Computed values

monoclinic HfTiGe2Si2 [C2], (100) surface, 6.5-Å-thick slab by DFT (PBE) -> vacuum work function 4.1 eV
rhombohedral Ti4C3N [R-3m], (11-20) surface, 4.5-Å-thick slab by DFT (PBEsol) -> vacuum work function 4.0 eV
MnP-type PdSi [Pnma], (010) surface, 5.2 Å film by DFT (PBE) -> vacuum work function 4.6 eV
monoclinic HfTaSe2Te2 [Pm], 2D form, 2-layer-thick film by PBE+D3(BJ) (remark: doubtful) -> vacuum work function 4.4 eV
C14 HfAl2 [P63/mmc], (10-10) surface, 13.5-Å-thick slab by DFT-LDA -> vacuum work function 4.1 eV
monoclinic ordered PdGe0.5Si0.5 [P21/m], (010) surface, 5.2-Å-thick slab by DFT (PBE) -> vacuum work function 4.4 eV
IrTe2 (iridium telluride), (100)-oriented slab, about 10 Å thick, with selenium in place of the outermost tellurium by WC -> vacuum work function 5.2 eV
MoSeTe, neutral Te vacancy (site 2 of 2) in a sheet, 36-atom cell by DFT (PBEsol) (remark: doubtful) -> vacuum work function 4.9 eV
AgCu2Sn intermetallic, (100)-oriented slab, thickness ≈ 9 Å, indices referred to the ordered cell, In substituted for the outermost Sn by DFT (PBEsol) -> vacuum work function 4.6 eV
monoclinic ordered NiGe0.5Si0.5 [P21/m], (001) surface, 5.7-Å-thick slab by rev-vdW-DF2 -> vacuum work function 4.6 eV
orthorhombic NiAl intermetallic [Pmmn], (001) surface, 15.3-Å-thick slab by PW91 -> vacuum work function 3.9 eV [expt.: NiAl (CsCl structure (B2), Pm-3m): work function 4.81 eV ((110) face, photoemission low-energy cutoff)]
AuCu3-type ScIn3 [Pm-3m], (111) surface, 5.1-Å-thick slab by DFT-LDA -> vacuum work function 4.0 eV
Cu, (001)-oriented slab, about 11 Å thick, with cobalt in place of the outermost copper by DFT (PBE) -> vacuum work function 4.8 eV
InB2Sb3 [Imm2], (100) surface, 5.9 Å film by DFT (PBE) -> vacuum work function 4.8 eV
hexagonal YPdAl, (10-10) surface, 12.4-Å-thick slab by DFT (PBE) -> vacuum work function 3.0 eV
Cr2TiS4 [C2/m], (001) surface, 5.3 Å film by AM05 -> vacuum work function 4.7 eV
C, substitutional fluorine (F_C) in a sheet, 1 out of 32 by DFT (r2SCAN) -> vacuum work function 4.8 eV
CuAl5, (001) film, about 13 Å thick ({111} on the underlying cubic axes) by DFT-LDA -> vacuum work function 4.3 eV
cubic NbC, (110) surface, 14.3-Å-thick slab by DFT (PBE) -> vacuum work function 3.9 eV [expt.: NbC (Fm-3m): work function 4.02 eV (298 K)]
Na2CdSi [F-43m], (110) surface, 4.9 Å film by DFT (r2SCAN) (remark: doubtful) -> vacuum work function 2.4 eV
monoclinic Mg2MnB6 (magnesium manganese boride) [C2/m], (001) surface, 18.6-Å-thick slab by DFT (PBE) -> vacuum work function 3.7 eV
hexagonal BaAu2 intermetallic [P6/mmm], (11-20) surface, 12.0-Å-thick slab by DFT (PBEsol) -> vacuum work function 3.3 eV
rhombohedral GeSb2Te4 [R3m], 2D form, 2-layer-thick film by rev-vdW-DF2 (remark: doubtful) -> vacuum work function 4.4 eV
FeB4 [Pnnm], (010) surface, 10.5 Å film by DFT (r2SCAN) (remark: doubtful) -> vacuum work function 5.8 eV